Formula	Space group	System	Theory	Remark	Result	experiment
orthorhombic intermetallic Fe₃Pt₄Ga	Pmmm, No. 47	-	HISS	-	theoretical band gap E_g 0.00 eV	-
K2TaAlO6	I4/mmm	-	DFT (r2SCAN)	-	cell volume per atom 11.9 Å³ per atom	-
trigonal zirconium niobium tin sulfide ZrNbSnS₆	P3m1, No. 156	-	DFT (LDA)	doubtful: it includes the strain energy of another functional's geometry	enthalpy of formation -1.18 eV/atom	-
trigonal Ca₃Sc₃Sn₂TaO₁₄	P321, No. 150	under 12 GPa	DFT-PBEsol	-	cell volume per atom 12.6 Å³ per atom	-
α-perfluoromethane	-	under 4 GPa	r²SCAN+D3(BJ)-ATM	-	cell volume per atom 10.1 Å³ per atom	CF4 (C2/c) at ambient pressure: volume 13.32 Å³/atom (diffraction)
C2H8FN4O4P	Cc	-1% uniaxial strain along [001]	r²SCAN+D3(BJ)	-	cell volume per atom 9.0 Å³ per atom	unstrained C2H8FN4O4P (Cc): volume 9.40 Å³/atom (120 K, diffraction)
hexagonal tungsten molybdenum selenide WMo₂Se₆	P6̄m2, No. 187	biaxial ε_∥ = +1.5%, (0001) plane	r²SCAN+D3(BJ)	-	cell volume per atom 21.6 Å³ per atom	-
CdP2	Pna21	-	GLLB-SC	-	hole effective mass (harmonic mean over directions) 0.591 mₑ	-
tetragonal thallium cadmium titanium sulfide Tl₂CdTiS₄	I4̄2m, No. 121	-	WC	-	electron effective mass 0.33 mₑ	-
orthorhombic tantalum niobium molybdenum sulfide TaNb₂MoS₈	Pmm2, No. 25	-0.5% uniaxial strain parallel to [100]	TM	-	DOS within ~0.4 eV of E_F 0.563 states/eV per atom	-
MgY2Ag	P4mm	-	PET-OMat-S (machine-learned potential)	without LO-TO splitting	maximum zone-center phonon frequency (no LO-TO splitting) 228 cm-1	-
tetragonal barium strontium calcium selenide BaSrCa₂Se₈	P422, No. 89	-	PBEsol+D3(BJ)	-	hole effective mass (harmonic mean over directions) 0.411 mₑ	-
monoclinic ZnCu₂SiTe₃S	Pc, No. 7	-	DFT (r2SCAN)	-	ρ_calc 5.454 g cm⁻³; average nearest-neighbour interatomic distance 2.373 Å; unit-cell parameter a 6.763 Å; unit-cell parameter b 7.072 Å; c-axis length 10.49 Å; cell angle beta (conventional cell) 129.6 deg	-
rhombohedral intermetallic BaSrIn₂	R3m, No. 160	-	WC	without LO-TO splitting	maximum zone-center phonon frequency (no LO-TO splitting) 143 cm-1	-
orthorhombic magnesium lead zinc selenide Mg₂Pb₂ZnSe₅	Imm2, No. 44	-	PET-MAD-S 1.6 (machine-learned potential)	without LO-TO splitting	maximum zone-center phonon frequency (no LO-TO splitting) 318 cm-1	-
W2V2STe7	P3m1	+1% biaxial strain in the (0001) plane	rev-vdW-DF2	-	cell volume per atom 24.6 Å³ per atom	-